First-principles data

compound & symmetry & system & theory & remark & result & experimental value \\
\hline
2H-zinc monosulfide & - & starting from the wurtzite structure & HSE & - & calculated E$_g$ 3.30 eV & band gap = 3.91 eV (2H, 2 K, gap at Gamma) \\
rock-salt zirconium(III) nitride & - & uniaxial [001] strain of -2.4% & SevenNet-l3i5 (machine-learned potential) & without LO-TO splitting & maximum zone-center phonon frequency (no LO-TO splitting) 506 1/cm & - \\
monoclinic Ni$_4$B$_3$ & - & -2% (100) biaxial strain & GGA-PBE & - & a-axis lattice constant 6.486 Å; cell parameter along the b axis 4.798 Å; unit cell dimension c 7.690 Å; mass density 7.600 g/cm³; ⟨d$_{NN}$⟩ 1.966 Å; minimum first-shell coordination distance d$_{min}$ of B 1.865 Å & Ni4B3 (C2/c): a = 6.428, b = 4.88, c = 7.819 Å (crystal structure refinement, on the paper's own axes); unstrained Ni4B3 (monoclinic, C2/c): density = 7.43 g/cm³ (theoretical density) \\
intermetallic LiCaGa$_2$ & No. 216 & at the lattice parameters of LiCaPb$_2$ & DFT-LDA & - & density of electronic states g(E) within roughly 0.2 eV on either side of the Fermi level 0.691 states/eV per atom; average Fermi velocity 5.586 10⁵ m/s & - \\
lutetium sesquioxide & No. 115 & - & SevenNet-l3i5 (machine-learned potential) & - & c$_{44}$ 18.18 GPa; isotropic Poisson ratio (VRH) 0.347; polycrystalline longitudinal sound velocity 4.541 km/s; polycrystalline transverse sound velocity 2.200 km/s; elastic-constant Debye temperature T$_D$ 300.3 K & Lu2O3 (Mn2O3 type, Ia-3): Poisson's ratio = 0.287 (polycrystal, 293 K, 96% dense, resonance), longitudinal speed of sound = 5.073 km/s (polycrystal, 293 K, 96% dense, resonance), transverse speed of sound = 2.772 km/s (polycrystal, 293 K, 96% dense, resonance), Debye temperature = 376.1 K (polycrystal, 293 K, from elastic constants, 96% dense) \\
Hf4S3Se3Te2 & Pm & - & PET-OMat-S (machine-learned potential) & doubtful: it includes the strain energy of another functional's geometry & ΔH$_f$ -1.28 eV/atom & - \\
barium zirconium tin oxide (Ba$_2$ZrSnO$_6$) & No. 123 & uniaxial [001] strain of -1.5% & GGA-PBEsol & - & energy difference ΔE with respect to the unstrained lattice 3.028 meV/atom; uniaxial stress (+ tensile, − compressive) -4.358 GPa & - \\
ordered InSe$_{0.5}$S$_{0.5}$ & - & 2D form & DFT-LDA & - & lowest zone-centre optic mode frequency (negative when imaginary) 39.08 1/cm & - \\
ordered Sc$_{0.5}$Al$_{0.5}$N & No. 166 & +2% (0001) biaxial strain & GGA-PBE & - & calculated smallest direct gap 1.681 eV & - \\
Ti5NbN6 & P-3m1 & +1.5% uniaxial strain along [1-100] & rev-vdW-DF2 & - & density of electronic states g(E) within roughly 0.4 eV on either side of the Fermi level 0.447 states/eV per atom & - \\
cadmium tin oxide (CdSn$_5$O$_6$) & No. 8 & - & MACE-MPA-0+D3(BJ) (machine-learned potential) & - & ΔH$_f$ -1.41 eV/atom & - \\
intermetallic MnCo$_4$Ni$_3$ & No. 115 & - & DFT-LDA & - & density of electronic states g(E) within roughly 0.2 eV on either side of the Fermi level 1.137 states/eV per atom; degree of spin polarisation around E$_F$ -18.31 %; largest on-site spin moment 2.760 Bohr magnetons & - \\